Computed values

PtNiGeSi (#31)
functional: DFT (PBE)
mean atomic volume: 15 A^3/atom

CuAu-I ordered InGaAs2 (P-4m2), at 1.5 GPa
functional: PET-MAD-S 1.6 (machine-learned potential)
mean atomic volume: 25 A^3/atom

LaCu2Si2 (#139), under uniaxial strain of +4.5% in the [110] direction
functional: DFT-LDA
mean atomic volume: 17 A^3/atom

La2PdCuSb4 (P-4m2), -1.5% biaxial strain in the (001) plane
functional: DFT (PBEsol)
mean atomic volume: 24 A^3/atom

Ba2ZrTiO6 (#123), at 6 GPa
functional: rev-vdW-DF2
mean atomic volume: 14 A^3/atom

A15 V3Ge, under uniaxial strain of +3% in the [111] direction
functional: DFT (PBEsol)
mean atomic volume: 13 A^3/atom
lab value: unstrained V3Ge (Pm-3n): volume = 13.65 Å³/atom (diffraction)

SnBi2Te4 (#119)
functional: GFN1-xTB (tight binding)
mean atomic volume: 30 A^3/atom

HfZrTi2O8 (#38)
functional: r2SCAN meta-GGA
mean atomic volume: 10 A^3/atom

Ce3Ga (#221)
functional: PET-OMat-S (machine-learned potential)
mean atomic volume: 25 A^3/atom

NiZnMn4O8 (#12)
functional: PBE+U
mean atomic volume: 11 A^3/atom

TiTaSi2 (#25)
functional: DFT (PBE)
mean atomic volume: 16 A^3/atom

chalcopyrite AgGaS2 (I-42d), started as I-42d
functional: PBE+D3
mean atomic volume: 21 A^3/atom
lab value: volume = 21.15 Å³/atom (diffraction)

hawleyite (cadmium sulfide)
functional: PBE+D3
mean atomic volume: 25 A^3/atom
lab value: volume = 24.81 Å³/atom (diffraction)

titanium monosilicide (TiSi) (#65), under biaxial strain of +3% in the (001) plane
functional: LAK
mean atomic volume: 15 A^3/atom

NbRu3O8 (Cmmm)
functional: SevenNet-l3i5 (machine-learned potential)
mean atomic volume: 11 A^3/atom

Cu2CdTiTe4 (#121), under uniaxial strain of +0.5% in the [110] direction
functional: DFT (PBE)
mean atomic volume: 30 A^3/atom